Compound; Space group; Theory; Result; experimental value
NaAgCuF6; P42nm; r2SCAN+U; "largest magnetic moment from the spin density integrated over an atomic sphere 1.15 Bohr magnetons; mean spin splitting ⟨ΔEs⟩ of the filled bands (topmost 1 eV) 0.058 eV; average spin splitting in the lowest 1 eV of unoccupied states 0.075 eV; energy of the most stable non-altermagnetic spin configuration with respect to the most stable altermagnetic one 3.0 meV per magnetic atom"; -
CaNiGe2O6; P21/c; r2SCAN+U; "largest magnetic moment from the spin density integrated over an atomic sphere 1.70 Bohr magnetons; energy of the most stable non-altermagnetic spin configuration with respect to the most stable altermagnetic one -4.8 meV per magnetic atom"; CaNiGe2O6 (C2/c): ordered moment = 2.09 μB (for Ni, 1.4 K, neutron powder diffraction)
Ag5Br8; C2/m; r2SCAN+rVV10; largest magnetic moment from the spin density integrated over an atomic sphere 0.22 Bohr magnetons; -
TaCo2Au; P4/mmm; r²SCAN; largest magnetic moment from the spin density integrated over an atomic sphere 1.39 Bohr magnetons; -
Na4Ce3PuS8; R-3m; r²SCAN; largest magnetic moment from the spin density integrated over an atomic sphere 4.74 Bohr magnetons; -
Bi2Ru2O7; Fd-3m; r²SCAN; "largest magnetic moment from the spin density integrated over an atomic sphere 0.97 Bohr magnetons; mean spin splitting ⟨ΔEs⟩ of the filled bands (topmost 1 eV) 0.148 eV; average spin splitting in the lowest 1 eV of unoccupied states 0.18 eV; largest transport spin polarization 32 %; energy of the most stable non-altermagnetic spin configuration with respect to the most stable altermagnetic one 8.7 meV per magnetic atom"; -
Tl3CuZn2F9; C2/m; r2SCAN+U; largest magnetic moment from the spin density integrated over an atomic sphere 0.81 Bohr magnetons; -
Cs4Sc3PaSe8; R-3m; r2SCAN+rVV10; largest magnetic moment from the spin density integrated over an atomic sphere 1.03 Bohr magnetons; -
Al2VO(BO3)2; R32; r2SCAN+U; largest magnetic moment from the spin density integrated over an atomic sphere 2.33 Bohr magnetons; -
PbCdNiO4; Imma; r2SCAN+U; "largest magnetic moment from the spin density integrated over an atomic sphere 1.70 Bohr magnetons; energy of the most stable non-altermagnetic spin configuration with respect to the most stable altermagnetic one -7.6 meV per magnetic atom"; -
Cs5OsO6; C2/m; r²SCAN; largest magnetic moment from the spin density integrated over an atomic sphere 0.41 Bohr magnetons; -
CaGdAgF6; P-6; r²SCAN; largest magnetic moment from the spin density integrated over an atomic sphere 6.88 Bohr magnetons; -
Mn3VCl8; R-3m; r2SCAN+U+rVV10; largest magnetic moment from the spin density integrated over an atomic sphere 4.49 Bohr magnetons; -
LiMnAsO4; Pnma; r2SCAN+U; "largest magnetic moment from the spin density integrated over an atomic sphere 4.24 Bohr magnetons; energy of the most stable non-altermagnetic spin configuration with respect to the most stable altermagnetic one -2.6 meV per magnetic atom"; -
AmBO3; Pnma; r²SCAN; "largest magnetic moment from the spin density integrated over an atomic sphere 5.52 Bohr magnetons; energy of the most stable non-altermagnetic spin configuration with respect to the most stable altermagnetic one -11 meV per magnetic atom"; -
Y2MgCo2; C2/c; r²SCAN; "largest magnetic moment from the spin density integrated over an atomic sphere 1.39 Bohr magnetons; mean spin splitting ⟨ΔEs⟩ of the filled bands (topmost 1 eV) 0.083 eV; average spin splitting in the lowest 1 eV of unoccupied states 0.11 eV; largest transport spin polarization 35 %; energy of the most stable non-altermagnetic spin configuration with respect to the most stable altermagnetic one 15 meV per magnetic atom"; -
Mg2Al3MoS8; R-3m; r²SCAN; largest magnetic moment from the spin density integrated over an atomic sphere 1.99 Bohr magnetons; -
UPd2Al3; P6/mmm; r²SCAN; largest magnetic moment from the spin density integrated over an atomic sphere 2.43 Bohr magnetons; ordered moment = 0.84 μB (hexagonal, for U, staggered moment below the Néel temperature, neutron diffraction)
PuOs3B2; P6/mmm; r²SCAN; largest magnetic moment from the spin density integrated over an atomic sphere 4.52 Bohr magnetons; -
Zr3MnIr2; P4/mmm; r²SCAN; largest magnetic moment from the spin density integrated over an atomic sphere 3.56 Bohr magnetons; -
TiVZn2; P4/mmm; r²SCAN; largest magnetic moment from the spin density integrated over an atomic sphere 1.60 Bohr magnetons; -
CmBr3; Cmcm; r2SCAN+rVV10; largest magnetic moment from the spin density integrated over an atomic sphere 6.77 Bohr magnetons; -
Nb2Fe3Zn; P63/mmc; r²SCAN; "largest magnetic moment from the spin density integrated over an atomic sphere 2.39 Bohr magnetons; energy of the most stable non-altermagnetic spin configuration with respect to the most stable altermagnetic one -261 meV per magnetic atom"; -
Cr2Ni9As; P-1; r²SCAN; largest magnetic moment from the spin density integrated over an atomic sphere 2.58 Bohr magnetons; -
Tl2MnTe2; Ibam; r2SCAN+rVV10; largest magnetic moment from the spin density integrated over an atomic sphere 4.24 Bohr magnetons; -
BiGa2RuO8; Cmmm; r²SCAN; largest magnetic moment from the spin density integrated over an atomic sphere 0.56 Bohr magnetons; -
Li2TiV2O6; P-1; r2SCAN+U; largest magnetic moment from the spin density integrated over an atomic sphere 1.47 Bohr magnetons; -
Mn2CuAl3; P4/mmm; r²SCAN; largest magnetic moment from the spin density integrated over an atomic sphere 3.11 Bohr magnetons; -
Co2SiO4; Imma; r2SCAN+U; "largest magnetic moment from the spin density integrated over an atomic sphere 2.62 Bohr magnetons; energy of the most stable non-altermagnetic spin configuration with respect to the most stable altermagnetic one -7.0 meV per magnetic atom"; Co2SiO4 (Pnma): ordered moment = 3.87 μB (single crystal, for Co, Co1 site (4a), neutron diffraction)
C6H14CuN2O6; P21; r2SCAN+rVV10; "largest magnetic moment from the spin density integrated over an atomic sphere 0.65 Bohr magnetons; mean spin splitting ⟨ΔEs⟩ of the filled bands (topmost 1 eV) 0.012 eV; average spin splitting in the lowest 1 eV of unoccupied states 0.00 eV; energy of the most stable non-altermagnetic spin configuration with respect to the most stable altermagnetic one 0.0 meV per magnetic atom"; -
La2MnIr3Si4; P-4m2; r²SCAN; largest magnetic moment from the spin density integrated over an atomic sphere 3.40 Bohr magnetons; -
BaNi2V2O8; R-3; r2SCAN+U; largest magnetic moment from the spin density integrated over an atomic sphere 1.68 Bohr magnetons; ordered moment = 1.55 μB (for Ni, 8 K, neutron powder diffraction)